- rhombohedral GeTe, (11-20) in-plane biaxial strain of +1.6%, no out-of-plane cell relaxation: PET-OMat-S (machine-learned potential) (remark: without LO-TO splitting) ω_max(Γ) 151 1/cm; vs experiment: unstrained GeTe (rhombohedral, R3m): highest zone-centre phonon = 122 cm⁻¹ (A1 mode, Raman)
- InBAs2 (P-4m2): DFT-PBE (remark: without LO-TO splitting) ω_max(Γ) 558 1/cm
- HgZnSSe (P3m1): DFT-r2SCAN (remark: without LO-TO splitting) ω_max(Γ) 317 1/cm
- CuBr, sheet, on the lattice of CuI: DFT-PBE (remark: without LO-TO splitting) ω_max(Γ) 169 1/cm
- geikielite (MgTiO3) (R-3), at 10 GPa: rigid-ion Morse (force field) (remark: without LO-TO splitting) ω_max(Γ) 844 1/cm; vs experiment: MgTiO3 (R-3) at ambient pressure: highest zone-centre phonon = 714 cm⁻¹ (powder, 293 K, Raman spectroscopy)
- wurtzite GaN: DFT-PBEsol (remark: without LO-TO splitting) ω_max(Γ) 677 1/cm; vs experiment: highest zone-centre phonon = 692 cm⁻¹ (300 K, inelastic x-ray scattering)
- TaVCN (P-6): PET-OMat-S (machine-learned potential) (remark: without LO-TO splitting) ω_max(Γ) 787 1/cm
- HfNF (F-43m): DFT-r2SCAN (remark: without LO-TO splitting) ω_max(Γ) 558 1/cm
- 2H-SiGe: BLYP (remark: without LO-TO splitting) ω_max(Γ) 381 1/cm; vs experiment: Si0.5Ge0.5 (diamond-type random alloy, Fd-3m): highest zone-centre phonon = 490 cm⁻¹ (film, 300 K, Raman scattering)
- MoSeTe, atomically thin sheet: DFT-PBEsol (remark: without LO-TO splitting) ω_max(Γ) 323 1/cm
- Li3Cd (Fm-3m): DFT-PBE (remark: without LO-TO splitting) ω_max(Γ) 343 1/cm
- Cu2AlGaS4 (I-4): DFT-PBE (remark: without LO-TO splitting) ω_max(Γ) 416 1/cm
- marcasite-type RuTe2 (Pnnm), +1.2% uniaxial strain along [100]: DFT-PBE (remark: without LO-TO splitting) ω_max(Γ) 230 1/cm; vs experiment: unstrained RuTe2 (Pa-3): highest zone-centre phonon = 247 cm⁻¹ (single crystal, 80 K, far-infrared reflectance peak)
- Sc2GaAlO6 (R3): MACE-MPA-0 (machine-learned potential) (remark: without LO-TO splitting) ω_max(Γ) 652 1/cm
- LaSO (Cmce), +1.5% uniaxial strain along [100], other dimensions held: DFT-PBEsol (remark: without LO-TO splitting) ω_max(Γ) 498 1/cm; vs experiment: unstrained LaSO (Cmce): highest zone-centre phonon = 498 cm⁻¹ (powder, Raman)
- SnF2Br2 (Cmmm), (010) in-plane biaxial strain of +2.4%, no out-of-plane cell relaxation: r²SCAN+D3(BJ) (remark: without LO-TO splitting) ω_max(Γ) 339 1/cm